Within LDA, ZnSrAsH (P3m1, No. 156) is found to have a calculated direct band gap of 1.134 eV.
InSbS3 (Cmc2_1, No. 36) (keeping the InAsS3 lattice) was studied in HSE06+D3(BJ), where its calculated direct band gap equals 1.754 eV.
Within rSCAN, SnAl4SiTe2 (I-4, No. 82) (keeping the Al4SnSiSe2 lattice) is found to have a calculated direct band gap of 1.097 eV.
Within LDA, aluminum monotelluride (R3m, No. 160) (P = 3 GPa) is found to have a calculated direct band gap of 1.711 eV.
BeBaSbH (P3m1, No. 156) was studied in DD-r²SCANH, where its calculated direct band gap equals 2.798 eV.
Within r²SCAN, B4 magnesium selenide (+2.25% uniaxial deformation along [1-100], cell otherwise fixed) is found to have a calculated direct band gap of 3.211 eV. Experiment gives unstrained MgSe (zinc blende, F-43m) a band gap of 4.05 eV (300 K).
GaAlNP (Pmc21) (at 9 GPa) was studied in HSEsol, where its calculated direct band gap equals 1.235 eV.
GaAuHf (F-43m, No. 216) was studied in DD-r²SCANH, where its calculated direct band gap equals 1.366 eV.
SrBaK2Sb2 (P-4m2, No. 115) was studied in DD-r²SCANH, where its calculated direct band gap equals 2.386 eV.
AlGa5P4Sb2 (Pmm2, No. 25) ((001) plane strained biaxially by +1.5%) was studied in HSE06, where its calculated direct band gap equals 1.064 eV, its E_strain equals 3.941 meV/atom and its mean biaxial stress (tension positive) equals 1.795 GPa.
Within HSE06, TlLiNa2I4 (Cmmm, No. 65) (ε_biax = +1% in the (010) plane, all other strains zero) is found to have a calculated direct band gap of 4.095 eV.
RbCsHCl (R3m, No. 160) ((0001) plane strained biaxially by +1.6%) was studied in LC-ωPBE, where its calculated direct band gap equals 9.693 eV, its E_strain equals 1.021 meV/atom and its mean biaxial stress (tension positive) equals 0.286 GPa.
Within HSE06, CsLi2BiBr6 (R-3) (+1% biaxial strain in the (10-10) plane, other dimensions held) is found to have a calculated direct band gap of 4.303 eV.
BaMg2O3 (Immm) (at 4 GPa) was studied in r²SCAN, where its calculated direct band gap equals 4.127 eV.
Within RS-DDH, RhLiNa2H6 (P-3m1, No. 164) ((0001) plane strained biaxially by +1.6%) is found to have a calculated direct band gap of 5.791 eV.
ordered Mg0.5Zn0.5Se (R3m, No. 160) ((0001) plane strained biaxially by -1.2%) was studied in HSE06, where its calculated direct band gap equals 2.787 eV.
Within r²SCANh, ordered Sc0.2Al0.8N (I-4m2, No. 119) (-1.5% [100] uniaxial strain) is found to have a calculated direct band gap of 3.733 eV. In the lab, Sc0.2Al0.8N (alloy, P63mc) shows a band gap of 5.0 eV (film, absorption edge from spectroscopic ellipsometry).
Within HSE06, zinc metavanadate (Amm2, No. 38) ((001) plane strained biaxially by +2%) is found to have a calculated direct band gap of 3.437 eV. When unstrained ZnV2O6 (C2/m) is measured, the smallest direct gap is 2.6 eV (powder, diffuse reflectance).
Li2NaAs (Fm-3m, No. 225) (keeping the NaLi2Sb lattice) was studied in HSE06, where its calculated direct band gap equals 1.362 eV.
Within HSE06, Al2B3N5 (R3m) (-1.5% biaxial strain in the (0001) plane) is found to have a calculated direct band gap of 4.957 eV.
Within HSE06, Mg3ZnO4 (R-3m) is found to have a calculated direct band gap of 5.224 eV.
Ga2ZnGeN4 (Pmm2, No. 25) was studied in GGA-PBEsol, where its calculated direct band gap equals 0.485 eV. In the lab, Ga2ZnGeN4 (alloy, P63mc) shows a band gap of 3.02 eV.
Within GGA-PBEsol, Al3Ga2InAs6 (Pmm2, No. 25) is found to have a calculated direct band gap of 0.706 eV.
ordered Mg0.25Zn0.75O (I-42m, No. 121) (+0.5% [100] uniaxial strain) was studied in evGW@r²SCAN, where its calculated direct band gap equals 4.147 eV. In experiments on Mg0.25Zn0.75O (alloy, P63mc), the band gap is 3.83 eV (film, optical absorption).
Within r²SCAN+D4, Cd4ZnSSe4 (Imm2, No. 44) is found to have a calculated direct band gap of 1.160 eV.
Within HSE06, tristrontium dibismuthide (P-3m1, No. 164) is found to have a calculated direct band gap of 0.689 eV.
Within HSE06, ThCu2Sb2 (P-3m1, No. 164) (keeping the Na2ThSb2 lattice) is found to have a calculated direct band gap of 0.989 eV.
Within GGA-PBEsol, ZnAlPO (Pca21) is found to have a calculated direct band gap of 1.332 eV.
ordered CaTe0.2Se0.8 (Immm, No. 71) (P = 0.5 GPa) was studied in TPSSh, where its calculated direct band gap equals 2.583 eV.
Within LDA, IrRbKCsH6 (F-43m, No. 216) is found to have a calculated direct band gap of 3.131 eV.
Mg2Pb2SnS5 (R3m) (-1.2% uniaxial strain along [0001]) was studied in HSE06, where its calculated direct band gap equals 1.148 eV, its E_strain equals 0.815 meV/atom and its stress along the uniaxial loading direction (positive for tension) equals -0.955 GPa.
Within HSE12, AlGaB2N4 (R3m, No. 160) (P = 9 GPa) is found to have a calculated direct band gap of 5.651 eV.